Q: What does PBEsol give for GeO6Si2 (C222) (+1.6% uniaxial deformation along [100])?
A: The volume is 14.7 Å³/atom.

Task: estimate the PBE result for Be2Mn (P63/mmc) (+1.6% biaxial strain in the (0001) plane).
Answer: volume 8.6 Å³/atom

Q: What does CHGNet 0.3.0 (machine-learned potential) give for Bi2FeO6Ru (P4/mmm)?
A: The volume is 12.6 Å³/atom.

Q: What does PET-OMat-S (machine-learned potential) give for Ge5Pb3 (P3m1)?
A: The volume is 30.9 Å³/atom.

Task: estimate the EAM (force field) result for Al3TaTi2 (Pmmm) ((100)-plane biaxial strain: +3%) (remark: doubtful: it relaxed to a cell whose proportions differ from the given one's by over 8%).
Answer: volume 18.4 Å³/atom

Q: What does PET-OMat-S (machine-learned potential) give for CuPt2 (I4/mcm)?
A: The volume is 14.6 Å³/atom.

Task: estimate the revPBE result for tellurium (C2/m).
Answer: volume 33.8 Å³/atom
When Te (P3121) is measured, the volume is 34.00 Å³/atom (diffraction).

Task: estimate the PBE result for InO8Si2V (I-4m2).
Answer: volume 10.4 Å³/atom

Task: estimate the LDA result for ordered Hf0.5Ti0.5O2 (P-4m2).
Answer: volume 10.0 Å³/atom

Q: What does PBEsol give for InGaTe2 (I4/mcm) (+0.8% uniaxial strain along [001])?
A: The volume is 28.6 Å³/atom.

Task: estimate the PBEsol result for Heusler Co2SnTi.
Answer: volume 13.5 Å³/atom
In the lab, it shows a volume of 13.91 Å³/atom (diffraction).

Q: What does PBE give for C2HfTa (C2/m) (ordered C2/m structure)?
A: The volume is 11.8 Å³/atom.

Task: estimate the rigid-ion Morse (force field) result for titanium orthosilicate (P2) ((010)-plane biaxial strain: +1%).
Answer: volume 15.9 Å³/atom

Task: estimate the SevenNet-0 (machine-learned potential) result for O6PbSc2Ti (P4/mmm).
Answer: volume 12.8 Å³/atom

Task: estimate the SevenNet-l3i5 (machine-learned potential) result for AlCo6Mo (P-6m2) ((11-20)-plane biaxial strain: -1.6%).
Answer: volume 11.3 Å³/atom

Q: What does WC give for cubic calcium titanium oxide?
A: The volume is 11.4 Å³/atom.
When CaTiO3 (Pnma) is measured, the volume is 11.17 Å³/atom (diffraction).